ordered Sn0.5Ge0.5S0.5Se0.5 in Pmc21, No. 26 was studied in PBEsol, where its heat of formation equals -0.37 eV/atom. Within revPBE+D3(BJ), Sn3CO8 in Cmmm, No. 65 (remark: doubtful: it includes the strain energy of another functional's geometry) is found to have a heat of formation of -0.75 eV/atom. Within PBE, LiHgB2C2 in P-3m1, No. 164 is found to have a heat of formation of 0.00 eV/atom. Within LAK, MoW2O9 in Cmmm (remark: doubtful: it includes the strain energy of another functional's geometry) is found to have a heat of formation of -2.24 eV/atom. Pd2Si in Pnnm was studied in PBEsol, where its heat of formation equals -0.48 eV/atom. In the lab, Pd2Si (P-62m) shows a formation enthalpy of -240 kJ/mol (298 K). Within WC, PtGeSTe in R3m, No. 160 is found to have a heat of formation of -0.12 eV/atom. AgCu2Sn in P-6m2, No. 187 was studied in PBEsol, where its heat of formation equals 0.23 eV/atom. LaFeO3 in R-3c, No. 167 (started as R3c) was studied in PBE (remark: doubtful: it includes the strain energy of another functional's geometry), where its heat of formation equals -2.34 eV/atom. In the lab, LaFeO3 (Pnma) shows a formation enthalpy of -1374 kJ/mol (298 K). Within LDA, BeCd4Zn3S8 in Pm is found to have a heat of formation of -0.78 eV/atom. Zn4Bi2S in P4/mmm, No. 123 was studied in MACE-MPA-0 (machine-learned potential), where its heat of formation equals 0.20 eV/atom. LiCdPdSn in F-43m was studied in PBEsol, where its heat of formation equals -0.48 eV/atom. Within PBE, RuBN2 in P-6m2, No. 187 (remark: doubtful: it includes the strain energy of another functional's geometry) is found to have a heat of formation of 0.72 eV/atom. ordered CuS0.5Se0.5 in P3m1, No. 156 was studied in r²SCAN (remark: doubtful: it includes the strain energy of another functional's geometry), where its heat of formation equals -0.24 eV/atom. ordered Mg0.25Cd0.5Zn0.25S in Pm, No. 6 was studied in PET-OMat-S (machine-learned potential), where its heat of formation equals -0.87 eV/atom. ordered MoS1.5Se0.5 in Pmm2, No. 25 was studied in PBE+D3(BJ), where its heat of formation equals -0.93 eV/atom. Within r2SCAN+D3(BJ), ordered Ga0.25Al0.75P0.5Sb0.5 in P-4m2, No. 115 is found to have a heat of formation of -0.40 eV/atom.